crystal & symmetry & system & experimental value & theory & remark & result \\
\hline
zinc-blende InSb & F-43m & - & band gap = 0.17 eV (ZnS type, 298 K) & r²SCANh & - & calculated band gap 0.5 eV \\
Zn$_{24}$Mg$_{11}$GeO$_{36}$(010) & Fmm2 & - & - & DFT (r2SCAN) & - & surface energy 1.0 J/m2 \\
Zr2ZnAl3 & R-3m & (02-21) surface & - & DFT (r2SCAN) & - & work function 4.0 eV \\
copper mercury cadmium telluride CuHg$_{3}$Cd$_{8}$Te$_{12}$ & P1 & - & - & r²SCAN+rVV10 & - & net moment 0.0 μB/atom \\
magnesium tantalum nitride Mg$_{2}$TaN$_{3}$ & Cmc2$_{1}$ & - & - & hybrid DFT (HSE06) & - & energy of formation -1.1 eV/atom \\
Ti4Ta2C5 & C2/m & interstitial H & - & DFT (r2SCAN) & - & binding energy of one added H atom 0.55 eV; volume that one added H atom takes up 0.3 Å³; change of the cell's net moment with one H atom added 0.00 μB \\
scandium hafnium selenide Sc$_{2}$HfSe$_{4}$ & Cmmm & - & - & DFT (r2SCAN) & - & density 6.17 g/cm³; energy above competing phases 21 meV/atom; cohesive energy 5.28 eV/atom; states at Fermi level 0.47 per eV per atom \\
magnesium cadmium sulfide MgCd$_{2}$S$_{3}$ & Cmc2$_{1}$ & - & - & r²SCAN+rVV10 & - & volume 24 Å³/atom \\
scandium indium sulfide ScInS$_{2}$ & P6$_{3}$/mmc & - & - & DFT (r2SCAN) & - & shear modulus 31 GPa; Young's modulus 77 GPa \\
W-Cr compound WCr$_{2}$ & I4/mmm & (211) surface, non-spin-polarized & - & DFT (r2SCAN) & - & surface energy 3.8 J/m2 \\
vanadium nickel aluminum carbide V$_{64}$NiAl$_{31}$C$_{32}$ & P$\bar{6}$m2 & - & - & DFT (PBEsol) & - & net moment 0.0 μB/atom \\
thallium magnesium chloride Tl$_{2}$MgCl$_{8}$ & C2/m & - & - & the study of doping limits (r²SCAN+rVV10, against HSE06's band edges) & - & n-type doping limit below the conduction-band bottom 0.34 eV; p-type doping limit above the valence-band top 0.95 eV \\
Ag$_{2}$GeS$_{3}$ & Cmc2$_{1}$ & interstitial H ($\mathrm{H_{i}}$) & - & r²SCAN, against HSE06's band edges & - & defect's donor level, below the conduction-band bottom 0.40 eV; defect's deepest level, from the nearer band edge 0.40 eV; defect's acceptor level, above the valence-band top 1.23 eV; formation energy of interstitial H⁺ at the valence-band top 0.25 eV \\
praseodymium molybdenum oxide Pr$_{2}$Mo$_{4}$O$_{15}$ & P$\bar{1}$ & - & - & hybrid DFT (HSE06) & 4f levels left out & calculated band gap 4.8 eV \\
Nb-Ga compound NbGa$_{3}$ & Pm$\bar{3}$m & - & NbGa3 (I4/mmm): volume = 15.69 Å³/atom (diffraction) & DFT (r2SCAN) & - & volume 16 Å³/atom \\
WO$_{2}$F$_{2}$ & Pmc2$_{1}$ & - & - & r²SCAN+D4 & - & density 4.36 g/cm³; energy above competing phases 46 meV/atom \\
Zr-Al compound Zr$_{3}$Al$_{2}$ & P4/mbm & - & Zr3Al2 (tetragonal Zr3Al2 type (tP20), P42/mnm): formation enthalpy = -245 kJ/mol, or -0.5079 eV/atom (298 K, solution calorimetry in liquid Al) & DFT (r2SCAN) & - & energy of formation -0.4 eV/atom \\
MoSi2-type ZnTi$_{2}$ & - & - & - & DFT (r2SCAN) & - & mean surface energy of the equilibrium shape 2.05 J/m²; share of the equilibrium shape on its main form of face 29 %; flatness of the equilibrium shape 1.09; elongation of the equilibrium shape 1; sphericity of the equilibrium shape 0.96; formation energy of a 5 nm particle 0.075 eV per atom \\
GeTe3 & Pmm2 & (011) surface & - & r²SCAN+rVV10 & - & surface energy 0.4 J/m2 \\
Pb$_{2}$TeCl$_{2}$ & Pnma & - & - & r²SCAN+rVV10 & - & energy of formation -1.0 eV/atom \\
lithium arsenide Li$_{3}$As & P6$_{3}$/mmc & - & - & DFT (r2SCAN) & - & shear modulus 32 GPa; Young's modulus 75 GPa \\
CdBeTe2 & I-42d & - & - & r²SCAN+rVV10 & - & density 5.61 g/cm³; energy above competing phases 17 meV/atom; cohesive energy 3.01 eV/atom \\
B1 InN & - & - & InN (P63mc): volume = 15.39 Å³/atom (diffraction) & r²SCAN+rVV10 & - & volume 12 Å³/atom \\
Y-Co-Ga compound Y$_{4}$CoGa$_{12}$ & Im$\bar{3}$m & temperature: 1200 & - & PET-MAD, by classical dynamics at 300 K & - & linear thermal expansion at 300 K in dynamics under a universal potential 18.4 10⁻⁶/K \\